formula & symmetry & case & measured & theory & remark & result \\
\hline
trigonal In$_{3}$Sr$_{9}$O$_{2}$ & P$\bar{3}$m1 & Ba$_{Sr}$ defect (12-fold site), 1 of 18 replaced & - & AM05 & doubtful: it includes the strain energy of another functional's geometry & substitution energy 0.07 eV \\
tetragonal BiYO$_{2}$I$_{2}$ & P4mm & atomically thin sheet, 3-layer & - & rVV10 & doubtful & electron affinity 4.96 eV \\
body-centered tetragonal gallium & - & (110) surface plane, 10.0 Å slab & bulk Ga (Cmce): band gap = 0 eV (a metal, no gap) & r2SCAN+rVV10 & - & computed bandgap energy 0.00 eV \\
trigonal Ga$_{3}$AuSc$_{2}$ & P3m1 & (11$\bar{2}$0) surface plane, 6.5 Å slab & - & AM05 & - & vacuum work function 3.99 eV \\
tetragonal Cu$_{4}$Pd$_{11}$AgB$_{2}$ & P4/mmm & middle pair & - & r2SCAN+rVV10 & doubtful & E(pair) − E(isolated defects) 0.172 eV \\
Pt4S5Te3 & Pm & sheet, 1 layer & - & HSE06+D3(BJ) & doubtful: it includes the strain energy of another functional's geometry & enthalpy of formation -0.34 eV per atom \\
orthorhombic Al$_{4}$Ti$_{7}$NaN$_{4}$ & Aem2 & dopants on mutually distant sites & - & DFT (r2SCAN) & - & closest separation of the Na atom pair 5.189 Å \\
tetragonal Sc$_{4}$CSb$_{2}$ & I4/mmm & V$_{Sc}$[0] defect (14-fold site), 35-atom supercell, referenced to the pure elements & - & hybrid DFT (HSE06) & doubtful: it includes the strain energy of another functional's geometry & formation enthalpy 1.66 eV \\
rhombohedral Hf$_{2}$AsP & R3m & - & - & TM & - & near-Fermi-level density of states (DOS, window half-width ≈ 0.4 eV) 0.194 states/eV per atom \\
tetragonal CrW$_{2}$V$_{5}$ & I4/mmm & (100) surface plane, 4.2 Å slab & - & hybrid DFT (HSE06) & - & vacuum work function 4.77 eV \\
hexagonal Ga$_{3}$FeNb$_{2}$ & P6$_{3}$/mmc & (10$\bar{1}$0) surface plane, 4.4 Å slab & - & PET-OMat-S (machine-learned potential) & - & surface energy σ 1.47 J/m^2 \\
TaNbN2 & P-6m2 & (11-20) surface, 5.9 Å film & - & DFT (r2SCAN) & - & near-Fermi-level density of states (DOS, window half-width ≈ 0.2 eV) 0.583 states/eV per atom \\